DFT results

formula, symmetry, experimental value, functional, result
CaGe₂VO₆, "C2/c, no. 15", -, r2SCAN+U, "computed smallest direct band-gap energy Eg,dir 0.76 eV"
NaCuHfSe3, Pnma, "NaCuHfSe3 (P21/m): band gap = 1.3 eV (powder, diffuse reflectance)", HSE, "computed smallest direct band-gap energy Eg,dir 1.13 eV; computed Eg^SOC 1.11 eV; computed minimum direct band gap with spin-orbit coupling 1.11 eV"
SrAg(SO4)2, P-1, -, HSE, "computed smallest direct band-gap energy Eg,dir 2.15 eV"
ordered Cd₀.₅Zn₀.₅O, "Cm, no. 8", -, HSE, "computed smallest direct band-gap energy Eg,dir 1.45 eV; computed Eg^SOC 1.26 eV"